M06-SX predicts that CaMn2O5 (Pmmn) (+2% uniaxial strain along [001]) has a calculated E$_{g}$^dir of 2.468 eV and a largest single-site spin moment (m$_{max}$) of 2.981 μB.
hybrid DFT (HSE06) predicts that InGaMgSe$_{4}$ (R3m) has a calculated E$_{g}$^dir of 0.491 eV and a hole conductivity effective mass (directional harmonic mean) of 0.473 m₀.
HSE06+D3(BJ) gives C$_{5}$H$_{4}$Br$_{2}$OS$_{2}$ (C2/c) a calculated E$_{g}$^dir of 3.673 eV and a hole conductivity effective mass (directional harmonic mean) of 1.137 m₀.
vdW-DF-C09 gives gold(III) fluoride (AuF$_{3}$) (C2/m) a calculated E$_{g}$^dir of 1.294 eV.
evGW@r²SCAN gives Rb2SBr4 (I4/mmm) (+3% shear strain between [100] and [001]) a calculated E$_{g}$^dir of 5.185 eV.
r²SCANh predicts that Ca$_{4}$NiSe$_{6}$ (R$\bar{3}$c) has a calculated E$_{g}$^dir of 0.617 eV.
hybrid DFT (HSE06) predicts that Ca2SnMg2Se5 (I4mm) (on the lattice of Pb2SnMg2Se5) has a calculated E$_{g}$^dir of 0.973 eV.
DFT (PBEsol) predicts that Y$_{3}$GaSe$_{4}$S$_{2}$ (P1) has a calculated E$_{g}$^dir of 1.454 eV.
r²SCAN+D3(BJ) predicts that silicon diselenide (SiSe$_{2}$) (Ibam) (-0.75% uniaxial strain along [100]) (remark: doubtful: it relaxed to a cell whose proportions differ from the given one's by over 8%) has a calculated E$_{g}$^dir of 2.308 eV.
hybrid DFT (HSE06) gives LaAlS$_{3}$ (R$\bar{3}$c) (-1.5% uniaxial strain along [1-100]) (remark: doubtful: the cells may differ in a second way, such as a distortion that only some of them made, so their differences needn't come from the stated change) a calculated E$_{g}$^dir of 2.179 eV.
Hartree-Fock predicts that Be3Zn3Se5Te (P3m1) has a calculated E$_{g}$^dir of 8.113 eV.
Measurements on unstrained SiO2 (P42/mnm) find an optical gap of 8.75 eV (single crystal, 290 K, optical absorption threshold). hybrid DFT (HSE06) gives SiO2 (P21/c) (-2.25% biaxial strain in the (100) plane, other dimensions held) a calculated E$_{g}$^dir of 7.487 eV and a hole conductivity effective mass (directional harmonic mean) of 2.968 m₀.
r²SCANh gives RbLiPbF6 (P312) (on the lattice of RbLiGeF6) a calculated E$_{g}$^dir of 5.571 eV.
HSE06+D3 gives Ga$_{4}$Al$_{4}$Se$_{7}$S (P3m1) a calculated E$_{g}$^dir of 2.063 eV.
mBEEF gives B3Al5Sb7As (R3m) (remark: doubtful: the gap is so narrow that the bands may be crossed or inverted) a calculated E$_{g}$^dir of 0.028 eV.
MN12-SX gives sulfur trioxide (SO$_{3}$) (Ama2) a calculated E$_{g}$^dir of 7.534 eV.
GLLB-SC predicts that ditellurium iodide (Te$_{2}$I) (C2/m) has a calculated E$_{g}$^dir of 1.192 eV.
HSE06+D3 predicts that LiO2Br (P42/ncm) (-1.2% biaxial strain in the (001) plane) has a calculated E$_{g}$^dir of 3.109 eV.
r²SCAN+D3(BJ) predicts that La$_{2}$GeBr$_{2}$ (P$\bar{3}$m1) (+1.12% shear strain between [1-100] and [11-20]) has a calculated E$_{g}$^dir of 0.613 eV.
r²SCAN+D4 predicts that Cs2UO4 (I4/mmm) has a calculated E$_{g}$^dir of 2.080 eV.
hybrid DFT (HSE06) predicts that InGaPSb (P222$_{1}$) (+1% biaxial strain in the (001) plane) has a calculated E$_{g}$^dir of 0.389 eV.
As measured, unstrained AgGaS2 (I-42d) has a band gap of 2.75 eV (298 K). hybrid DFT (HSE06) predicts that chalcopyrite silver gallium sulfide (I$\bar{4}$2d) (+1.2% biaxial strain in the (100) plane) has a calculated E$_{g}$^dir of 2.242 eV, a hole conductivity effective mass (directional harmonic mean) of 0.555 m₀ and a median optical transition energy E$_{med}$ of 6.948 eV.
CAM-B3LYP predicts that ordered InP$_{0.4}$Sb$_{0.6}$ (Imm2) has a calculated E$_{g}$^dir of 2.580 eV.
DFT (PBEsol) predicts that MgZn$_{2}$SeTe$_{2}$ (P3m1) has a calculated E$_{g}$^dir of 0.504 eV.